Calculated properties

Formula  Space group  Case  Functional  Remark  Result  lab value
gaseous W(OSiH2OSiH2OH)Cl4  -  -  ωB97X-D3(BJ)  -  dipole moment 5.11 D  -
alpha-Al₂O₃  No. 167  ruthenium dopant on an aluminum site (RuAl)  r²SCAN  -  distance from the Ru atom to its nearest neighbour, O (charge -1) 2.07 Å; displacement of the Ru atom from the lattice site (charge -1) 0.07 Å; distance from the Ru atom to its nearest neighbour, O (charge -5) 1.98 Å; displacement of the Ru atom from the lattice site (charge -5) 0.92 Å  -
a-MgSiO₃  -  reaction Mg-O + HF → Mg-F + H-O of one molecule with one Mg-O bond, for one 2.03 Å bond chosen for a low-energy transition state, attacked Mg bonded to 5 O, leaving O bonded to 1 Si and 2 Mg at 132° and 134° to that bond  rev-vdW-DF2 on r2SCAN+rVV10 geometries  the same calculation in r2SCAN+rVV10 missed its lab check on reaction energies; a learned potential made the glass; other bonds change too; the search is unsure in glasses with a metal; the molecule falls apart with no barrier; the attacked bond doesn't fully break  reaction energy (from the free gas and the empty glass, negative if favourable) -1.09 eV  -
CH3F adsorbed on Si0.5Ge0.5(100)-(2×1), with one H on each dimer atom  -  coverage 0.82 per nm², intact  RPBE-D3//r2SCAN+rVV10  not checked against measurements; one random arrangement of the alloy  adsorption energy (negative if bound) -0.17 eV  -
ion-pair production in the gas phase (e + SiH₃(NCO) → SiH₃⁺ + NCO⁻ + e)  -  -  PBE0-D3(BJ)//ωB97X-D3(BJ)  not checked against measurements  thermochemical threshold energy at 0 K 9.66 eV  -
2H-WSe₂  -  bismuth dopant on a tungsten site (BiW)  r2SCAN+rVV10  this charge state isn't settled  Bader charge of the Bi atom (defect charge +1) 1.12 e; Bader charge of the Bi atom (defect charge 0) 1.06 e; Bader charge of the Bi atom (defect charge -1) 1.04 e  -
the gas-phase dissociative ionization e⁻ + CF2 → CF + F⁺ + 2 e⁻  -  -  CCSD(T)//ωB97X-D3(BJ)  -  thermochemical threshold energy at 0 K 22.61 eV  -
W(C₂H₄)Br adsorbate on W(110)  -  -  rev-vdW-DF2  -  shortest bond from adsorbate W to surface W 2.51 Å; shortest bond from adsorbate Br to surface W 2.76 Å; shortest bond from adsorbate C to surface W 2.21 Å; W-Br bond length within the adsorbate 2.54 Å; longest C-H bond length within the adsorbate 1.13 Å; W-C bond length within the adsorbate 2.23 Å  -
baddeleyite-type HfO₂  -  silver dopant on a hafnium site (AgHf), net spin moment: 0 μB for charge +1, 1 μB for charge 0  HISS + one-dimensional multiphonon theory with HSE06 coupling  one charge is never the lowest (negative U); the carrier changes its orbital on the way; one vibration describes it poorly; the host also self-traps holes; such values missed their lab check badly, and real capture can be far faster  direct multiphonon capture cross-section at 300 K (hole capture at charge 0) 4.9e-22 cm²  -
thermal ALD of Al3Sc on Al/Sc-terminated Al3Sc(111) from ScCp3, then Al(C2H5)3  -  doses: 10 Pa for 2 s then 100 Pa for 10 s, with 5 s purges  a mean-field microkinetic model on optB88-vdW//rev-vdW-DF2 (worse than guessing on published processes)  this model missed its lab check; the precursor already loosens a ligand as it lands; the model has no sink for the precursor's carbon, so any that stays limits growth; no growth of Al3Sc, with solid C favoured; that may be false, as this functional puts deposition too far uphill  net Al growth per cycle (200 °C) 0.00 atoms/nm²; net Sc growth per cycle (200 °C) 0.00 atoms/nm²; net Al growth per cycle (300 °C) 0.00 atoms/nm²; net Sc growth per cycle (300 °C) 0.00 atoms/nm²  -
SiC (4H polytype, (0001) surface, one OH bound to each top Si)  -  reaction O-H* + MoOCl4 → O-MoOCl3* + HCl, 0.98 nm² periodic slab, gas held at 10 Pa  transition-state theory on optB88-vdW//r2SCAN+rVV10  not checked against measurements; on the hexagonally stacked one of this polytype's two terraces  Arrhenius activation energy of desorption of the gaseous product (250 °C) 0.24 eV; log10 of the rate constant of desorption of the gaseous product in s⁻¹ (250 °C) 12.4  -
Ir₂P  No. 225  -  rev-vdW-DF2  -  volume 14.4 Å³ per atom  volume = 14.19 Å³/atom (diffraction)
gas-phase reaction RuF6 → RuF5 + F  -  -  PBE0-D3(BJ)  not checked against measurements  bond dissociation enthalpy at 298 K 168.0 kJ/mol; reaction entropy at 298 K and 1 bar 147 J/(mol K)  -
Sc substituting for Al at the coincidence interface of Al3Sc(111) with Ti(0001)  -  one antisite atom per 0.87 nm², matched at 1:4 surface cells, rotated by 0°, Ti strained by -1.6% and -1.6%  RPBE  not checked against measurements; an idealized interface, with no sites tried inside the Ti  segregation energy from a substitutional site in bulk Al3Sc (negative if bound) (most stable site) -0.08 eV  -
HBr adsorbed on Cl-terminated Si(100)-(2×1) with one Cl per dimer atom  -  0.85 intact molecules per nm²  RPA@PBEsol//r2SCAN+rVV10  not checked against measurements  adsorption energy (negative if bound) -0.12 eV  -
3-atom nickel nucleus on the clean MgO(100) surface  -  adsorption only, no surface reaction  PBEsol  the same calculation in r2SCAN+rVV10 missed its lab check  energy of the heaped or upright form less the flat-lying form -0.77 eV  -
baddeleyite (ZrO₂)  -  cobalt interstitial (Coᵢ)  DD-RSH-CAM  a lower state may be missing; less sure for a partly filled d or f shell; this method missed its lab check  transition level above valence band (+3/+2) 1.44 eV; transition level below conduction band (+3/+2) 4.84 eV; transition level above valence band (+2/+1) 4.39 eV; transition level below conduction band (+2/+1) 1.90 eV  -
SiGe model cluster SiH₂(OH)-Ge(GeH₃)₃ at the second intermediate of its silicon–germanium bond cleavage by HF in aqueous medium  -  3 further explicit waters, etchant at 1 mol/L, associative path; at this point: with the bond broken and a new group on the center  B3LYP-D4/C-PCM  -  Si-Ge distance (bond to the leaving group) 4.237 Å; Si-F distance (new bond) 1.624 Å; angle between the new bond and the bond to the leaving group 92 degrees  -
atomic N adsorbed on GaN(0001), with OH on three in four of the top Ga atoms and H2O on the rest  -  coverage 0.95 per nm², reacted: NOH2 (with H2O from the surface, on Ga)  rev-vdW-DF2//r2SCAN+rVV10  not checked against measurements; the slab has an unscreened polarization field; the surface is metastable, as it has a lower form; other products may be lower  reactive adsorption energy from the gas (negative if exothermic) -2.55 eV  -
P42/nmc ZrO₂ with 6.25 cation% Ce layered plane by plane into adjacent cation planes normal to the polar phase's b-axis  -  fully relaxed Zr₃₀Ce₂O₆₄ supercell  HSE06  not checked against measurements  theoretical band gap (counting any defect levels) 4.36 eV  -
LuPtSi  Pnma  r2SCAN structure, axes b < a < c  r2SCAN + SOC  -  product ρλ of resistivity and mean free path (constant mean free path, along a) 29.1 ×10⁻¹⁶ Ω m²; product ρλ of resistivity and mean free path (constant mean free path, along b) 10.3 ×10⁻¹⁶ Ω m²; product ρλ of resistivity and mean free path (constant mean free path, along c) 29.7 ×10⁻¹⁶ Ω m²; product ρλ of resistivity and mean free path (constant mean free path, from the conductivity's mean over directions) 18.2 ×10⁻¹⁶ Ω m²  -
gaseous RuH2Cl2  -  name: dichlorodihydridoruthenium  ωB97M-V//ωB97X-D3(BJ)  -  change in the cation's energy on relaxing from the neutral's geometry (the cation is rearranged) -1.17 eV; change in the anion's energy on relaxing from the neutral's geometry -0.30 eV  -
hexagonal GeO₂  -  phosphorus dopant on an oxygen site (PO), chemical potentials referenced to the elemental phases  HSE06  an unsure finite-size correction; not checked against measurements  formation energy with Fermi level at valence band top (charge +5) -6.31 eV  -
aqueous-phase scission of the silicon–oxygen bond in Si(OSiH₃)F₂-OSiH₃ (a molecular model for SiO₂) by the H₂F₃⁻ ion  -  3 additional explicit water molecules, 1 M etchant, associative pathway, not the lowest path found  ωB97M-V/C-PCM//B3LYP-D4  this method missed its lab check  Gibbs energy barrier at 25 °C (largest rise from the reactants or any minimum reached first) 45.2 kJ/mol  -